Computed values

HSE06@PBE run on ordered ZnSe0.5Te0.5 in R3m, under uniaxial strain of +2% in the [0001] direction finished: theoretical minimum vertical band gap = 1.281 eV; vs experiment: unstrained ZnSe0.5Te0.5 (alloy, F-43m): band gap = 2.3 eV
HSE06@PBE run on ferruccite (NaBF4) in Cmcm, (100) in-plane biaxial strain of +0.5% finished: theoretical minimum vertical band gap = 10.52 eV
WC run on BiSbSe3, 2D sheet finished: theoretical minimum vertical band gap = 0.849 eV
r2SCAN+D3(BJ) run on Ga2Al2PAs3 in Cm finished: theoretical minimum vertical band gap = 1.496 eV
r2SCAN+D3(BJ)-ATM run on La2Si2O7 in P2_1/m finished: theoretical minimum vertical band gap = 5.519 eV
SCAN run on anatase (TiO2), under uniaxial strain of -1% in the [110] direction finished: theoretical minimum vertical band gap = 2.897 eV; vs experiment: unstrained TiO2 (anatase, I41/amd): smallest direct gap = 3.5 eV
HSE06@PBE run on ordered Ga0.75Al0.25N in Cm, under uniaxial strain of -3% in the [001] direction finished: theoretical minimum vertical band gap = 3.693 eV; vs experiment: Ga0.75Al0.25N (alloy, P63mc): band gap = 3.95 eV (film, 106 nm, 300 K, spectroscopic ellipsometry)
PBE+D4 run on GaLiCs2H4F2 in C2/m, under uniaxial strain of -1% in the [001] direction finished: theoretical minimum vertical band gap = 2.617 eV
DFT-LDA run on AlIn2P3 in P3m1, under uniaxial strain of +0.8% in the [0001] direction finished: theoretical minimum vertical band gap = 0.782 eV
r2SCANh run on Sn2TiZrBa4O12 in I4/mmm, (100) in-plane biaxial strain of -1% finished: theoretical minimum vertical band gap = 3.737 eV
HSE06@PBE run on In3GaSe4 in P3m1, +5.4% shear strain between [1-100] and [0001] finished: theoretical minimum vertical band gap = 0.918 eV
HSE03 run on ordered Sn0.5Ge0.5O2 in Cmmm finished: theoretical minimum vertical band gap = 2.607 eV
DFT (PBE) run on ordered Sc0.5Ga0.5N in R-3m finished: theoretical minimum vertical band gap = 1.308 eV
HSE06@PBE run on SnZrSSe3 in P3m1, (0001) in-plane biaxial strain of +2% finished: theoretical minimum vertical band gap = 1.855 eV
GW (G0W0@PBE) run on SnTiSr2O6 in I4/m finished: theoretical minimum vertical band gap = 4.626 eV
PBE+D4 run on MgTe in F-43m finished: theoretical minimum vertical band gap = 2.225 eV; vs experiment: band gap = 3.6 eV
DFT (PBEsol) run on B3 ZnO finished: theoretical minimum vertical band gap = 0.662 eV; vs experiment: band gap = 3.27 eV (zinc blende)
TPSS run on ScSbSeTe2, 2D sheet finished: theoretical minimum vertical band gap = 0.953 eV
HSE06@PBE run on vacancy-ordered double perovskite SnCs2I6, uniaxial [111] strain of -2.25%, laterally clamped finished: theoretical minimum vertical band gap = 0.883 eV
hybrid DFT (HSE06) run on ordered In0.4Ga0.6P in R3m finished: theoretical minimum vertical band gap = 1.683 eV; vs experiment: In0.4Ga0.6P (alloy, F-43m): optical gap = 1.85 eV (approximate, 3.5-4 nm film made by ion implantation on GaP(111), optical absorption)
HSE06@PBE run on GeSi2N4 in Pm, -1.5% biaxial strain in the (001) plane finished: theoretical minimum vertical band gap = 5.453 eV
DFT-LDA run on antifluorite K2S finished: theoretical minimum vertical band gap = 2.608 eV
B3LYP run on NaCl-type RbI finished: theoretical minimum vertical band gap = 5.269 eV; vs experiment: band gap = 6.37 eV
DFT (r2SCAN) run on rock-salt BaS finished: theoretical minimum vertical band gap = 2.693 eV; vs experiment: smallest direct gap = 3.94 eV (NaCl structure, 2 K, at X)
GW (G0W0@PBE) run on rock-salt PbTe in Fm-3m finished: theoretical minimum vertical band gap = 0.958 eV; vs experiment: smallest direct gap = 0.32 eV (rocksalt, 300 K, direct)
HSE06@PBE run on ordered Ga0.5Al1.5O3 in Pm, +2.4% biaxial strain in (001), no Poisson relaxation finished: theoretical minimum vertical band gap = 4.622 eV; vs experiment: Ga0.5Al1.5O3 (alloy, R-3c): band gap = 7.88 eV (film, XPS energy-loss onset)
HSE06@PBE run on SnGeSSe in Pmn2_1 finished: theoretical minimum vertical band gap = 1.594 eV
DFT-LDA run on Mg3Y2As4 in P-43m, +1.5% biaxial strain in the (001) plane finished: theoretical minimum vertical band gap = 1.572 eV
hybrid DFT (HSE06) run on ordered CdSe0.5Te0.5 in P-4m2 finished: theoretical minimum vertical band gap = 0.988 eV
DFT (PBE) run on cubic perovskite PbSnO3 in Pm-3m, at 5 GPa finished: theoretical minimum vertical band gap = 1.943 eV; vs experiment: PbSnO3 (Fd-3m) at ambient pressure: band gap = 2.8 eV (powder, UV-vis diffuse reflectance)
DFT (r2SCAN) run on InSe, 2D sheet, in-plane uniaxial ε = -0.8%, ⊥ shortest lattice translation finished: theoretical minimum vertical band gap = 1.869 eV
GLLB-SC run on GeSiN2O in P2_1, (001) in-plane biaxial strain of +2.4% finished: theoretical minimum vertical band gap = 5.720 eV